Simulation summary

With r2SCAN meta-GGA, we obtain for intermetallic KIr₈Ga₆Bi₂ [P4/mmm] a volume of 17.8 A^3/atom.
With r2SCAN meta-GGA, we obtain for La3 O14 Si4 Y1 [P1] a volume of 14.3 A^3/atom.
Calculations on HfZrAs2 [P-6m2] with r2SCAN meta-GGA yield a volume of 20.1 A^3/atom.
With r2SCAN meta-GGA, we obtain for intermetallic Ti₂V₅W₅Cd₆ [Amm2] a volume of 17.0 A^3/atom.
With r2SCAN meta-GGA, we obtain for Ge2 I6 Zn1 [Pm] a volume of 39.4 A^3/atom.
With r2SCAN+rVV10, we obtain for NaBi3O8 [C2/m] a volume of 13.5 A^3/atom.
Calculations on cesium tantalum gallium antimonide (CsTa₈Ga₂Sb₄) [P4/mmm] with r2SCAN meta-GGA yield a volume of 24.0 A^3/atom.
Calculations on C1 Ir1 N3 Ta3 W2 [Pmm2] with DFT (PBEsol) yield a volume of 11.4 A^3/atom.
With r2SCANh, we obtain for CaUZr22O24N16 [Pmm2] a volume of 14.4 A^3/atom.
With r2SCAN meta-GGA, we obtain for Y2HfSnW2O12 [P2] a volume of 12.3 A^3/atom.
Calculations on intermetallic Dy₄OsIn [F-43m] with r2SCAN meta-GGA yield a volume of 26.1 A^3/atom.
Calculations on indium titanium nitride (InTi₂N₂) [P4/nmm] with r2SCAN meta-GGA yield a volume of 13.2 A^3/atom.
With r2SCAN meta-GGA, we obtain for pyrochlore Bi₂Zr₂O₇ a volume of 14.0 A^3/atom.
Calculations on B2 Si2 Ti3 [P-3m1] with r2SCAN meta-GGA yield a volume of 12.4 A^3/atom.
With r2SCAN meta-GGA, we obtain for magnesium iridium germanide (Mg₄Ir₇Ge₆) [Im-3m] a volume of 15.6 A^3/atom.
Calculations on intermetallic Cs₂PdSn₄ [Ccce] with r2SCAN+rVV10 yield a volume of 42.1 A^3/atom.
With r2SCAN+rVV10, we obtain for 4H-Ag [P6₃/mmc] a volume of 16.9 A^3/atom. Experimentally, it has a volume of 18.04 Å³/atom (diffraction).
With HSE06 hybrid DFT, we obtain for Ge1 Hf1 O4 [I4₁/a] a volume of 10.3 A^3/atom. As measured, it has a volume of 10.34 Å³/atom (diffraction).
Calculations on calcium magnesium platinum oxide (Ca₂₄Mg₇PtO₃₂) [C2/m] with PBE0 yield a volume of 12.8 A^3/atom.
Calculations on Ba1 N4 Sc1 Th1 Zr1 [P2/m] with r2SCAN meta-GGA yield a volume of 15.2 A^3/atom.
Calculations on Ba1 In2 Se6 Si1 [I422] with HSE06+D3 yield a volume of 29.2 A^3/atom.
Calculations on magnesite (MgCO₃) with r2SCAN+rVV10 yield a volume of 9.2 A^3/atom. Experiment gives it a volume of 9.29 Å³/atom (diffraction).
Calculations on titanium mercury oxide (Ti₂HgO) [P-3m1] with r2SCAN meta-GGA yield a volume of 14.3 A^3/atom.
Calculations on Ni3Sn-type La3Al [P63/mmc] with r2SCAN meta-GGA yield a volume of 31.0 A^3/atom.